DFT results

Al3InAs2Sb2 in P3m1 by PET-MAD-S 1.6 (machine-learned potential) -> bulk modulus 57 GPa
Zn7PbO8 in P3m1 by MACE-MPA-0+D3(BJ) (machine-learned potential) -> bulk modulus 111 GPa
GaInSb2 in P-4m2 by PET-OMat-S (machine-learned potential) -> bulk modulus 49 GPa
LiNaPb2Cl6 in R3 by SevenNet-l3i5 (machine-learned potential) -> bulk modulus 19 GPa
CaSn3 in Pm-3m by r²SCAN -> bulk modulus 49 GPa
Na2KP in Pmmn by GGA-PBEsol -> bulk modulus 18 GPa
Co2Sc4Li in R-3m by GGA-PBEsol -> bulk modulus 82 GPa
Cu2YbBaSe2F2 in P4mm by SevenNet-l3i5 (machine-learned potential) -> bulk modulus 56 GPa
MgBaSi in P63/mmc by MACE-MPA-0 (machine-learned potential) -> bulk modulus 37 GPa
MnAl6Ge2 in P-62m, on the lattice of MnAl6Si2 by GGA-PBEsol -> bulk modulus 113 GPa
ZrPbN2 in R-3m by LDA -> bulk modulus 172 GPa
AlSc3 in Pm-3m by HSE -> bulk modulus 66 GPa
Zr2GeC MAX phase by GGA-PBEsol -> bulk modulus 155 GPa
NiCo3Lu2Si4 in I212121 by PET-OMat-S (machine-learned potential) -> bulk modulus 146 GPa
CuW8 in I4/mmm by MACE-MPA-0 (machine-learned potential) -> bulk modulus 286 GPa
Al5Ti3Pt2 in P4/mmm by MACE-MPA-0 (machine-learned potential) -> bulk modulus 149 GPa
Ge9C in I-4 by GFN1-xTB (tight binding) -> bulk modulus 80 GPa
Pb2InPd2RuMg3 in Amm2, lattice parameters set to Mg3RuPd2InGe2 values by PET-MAD-S 1.6 (machine-learned potential) -> bulk modulus 163 GPa
GaAl2ScN4 in Cmmm by SevenNet-l3i5 (machine-learned potential) -> bulk modulus 225 GPa
ZnRu3Ta8 in P4/mmm by GGA-PBEsol -> bulk modulus 236 GPa
RuHfGe in P-6m2 by PET-OMAD-S (machine-learned potential) -> bulk modulus 180 GPa
UAsS in P4/nmm by r²SCAN (remark: doubtful) -> bulk modulus 86 GPa; vs lab value: bulk modulus = 105 GPa (high-pressure energy-dispersive X-ray diffraction)
AlY4S3 in I4/mmm by HSE -> bulk modulus 80 GPa
ScYCs2Te4 in P-3m1 by r²SCAN -> bulk modulus 30 GPa
FeCuBr2I2 in P1 by MACE-MPA-0 (machine-learned potential) -> bulk modulus 6 GPa
SnPtBa in P213 by PET-MAD-S 1.6 (machine-learned potential) -> bulk modulus 59 GPa
ZnHg2Mg2Se5 in Imm2, lattice parameters set to Mg2Cd2ZnSe5 values by PET-MAD-S 1.6 (machine-learned potential) -> bulk modulus 52 GPa
Ga4As3Sb in P-4m2 by PET-OMAD-S (machine-learned potential) -> bulk modulus 58 GPa
Sn2CdPbSe4 in P2/m by GGA-PBEsol -> bulk modulus 58 GPa
Zn3Pt in I4/mmm by r²SCAN -> bulk modulus 151 GPa
SnIn2F4 in I4/mmm by LDA -> bulk modulus 40 GPa
LaVS4 in I41/a by SevenNet-0 (machine-learned potential) -> bulk modulus 47 GPa